{"compound": "Ir3GaC", "space_group": "Pm-3m", "method": "AM05", "volume [Å3/atom]": 13.2}
{"compound": "β-Co", "method": "LDA (VWN)", "density of states within about 0.2 eV of the Fermi energy [states/eV per atom]": 1.168, "mean carrier speed at the Fermi energy [10⁵ m/s]": 3.682, "spin polarisation near the Fermi level [%]": -71.12, "largest single-site spin moment (m_max) [μ_B]": 1.632, "measured": "Co (cubic close-packed (fcc), nanocrystalline, Fm-3m): ordered moment = 1.8 μB (film, 21.6 nm, for Co, 300 K, SQUID magnetometry)"}
{"compound": "Ti6Al2O", "space_group": "P-3m1", "system": "external pressure of 6 GPa", "method": "MACE-MPA-0 (machine-learned potential)", "volume [Å3/atom]": 14.6}
{"compound": "AgAl3As2Se2", "space_group": "P-4m2", "method": "PET-OMat-S (machine-learned potential)", "formation energy from the elements [eV per atom]": -0.53}
{"compound": "Ta3B2", "space_group": "P4/mbm", "system": "-4.5% biaxial strain in the (110) plane", "method": "DFT (r2SCAN)", "volume [Å3/atom]": 11.9}
{"compound": "Pt6GeSi2", "space_group": "Fmmm", "method": "DFT (r2SCAN)", "a [Å]": 5.598, "length of lattice vector b [Å]": 6.055, "c lattice constant [Å]": 16.83, "crystal density [g/cc]": 15.12, "mean nearest-neighbour distance [Å]": 2.484, "minimum first-shell distance around Si [Å]": 2.478}
{"compound": "HfTi2N", "space_group": "Cmmm", "method": "DFT (PBEsol)", "minimum optical phonon frequency ω_min at the Γ point (imaginary modes negative) [cm-1]": 151.9}
{"compound": "HfTa2C", "space_group": "Cmmm", "method": "DFT-LDA", "calculated electronic band gap [eV]": 0.00}
{"compound": "Li3BiTe4", "space_group": "I4/mmm", "method": "DFT (r2SCAN)", "remark": "doubtful", "density of states within about 0.2 eV of the Fermi energy [states/eV per atom]": 0.895}
{"compound": "Ag8Ga", "space_group": "I4/mmm", "system": "lattice fixed to that of Ag8Pb", "method": "r2SCAN+SOC", "remark": "doubtful", "density of states within about 0.2 eV of the Fermi energy [states/eV per atom]": 0.321}
{"compound": "Lu3TiSn2N2", "space_group": "P3m1", "method": "PET-OMat-S (machine-learned potential)", "remark": "without LO-TO splitting", "highest phonon wavenumber at q = 0 (without LO–TO splitting) [cm-1]": 445}
{"compound": "ordered In4.5Ga0.5Pb", "space_group": "P4/mmm", "system": "(010)-plane biaxial strain: +1%", "method": "BEEF-vdW", "density of states within about 0.4 eV of the Fermi energy [states/eV per atom]": 0.505, "average in-plane stress (σ_xx + σ_yy)/2 (tensile > 0) [GPa]": 0.618}
{"compound": "C48H26N20", "space_group": "P-1", "method": "HSE06+D3(BJ)", "remark": "doubtful: the gap is so narrow that the bands may be crossed or inverted", "calculated min. direct gap [eV]": 0.189}
{"compound": "Nb3Fe", "space_group": "P4/mmm", "method": "MACE-MPA-0 (machine-learned potential)", "G_Hill [GPa]": 55.37, "E_Hill [GPa]": 152.1, "C11 [GPa]": 276.1, "C12 [GPa]": 179.8, "C13 [GPa]": 149.1, "C33 [GPa]": 290.4}
{"compound": "CdSnSeTe", "space_group": "I-4m2", "method": "MACE-MPA-0 (machine-learned potential)", "minimum optical phonon frequency ω_min at the Γ point (imaginary modes negative) [cm-1]": -35.29}
{"compound": "KYbO2", "space_group": "R-3m", "method": "DFT (r2SCAN)", "volume [Å3/atom]": 15.2}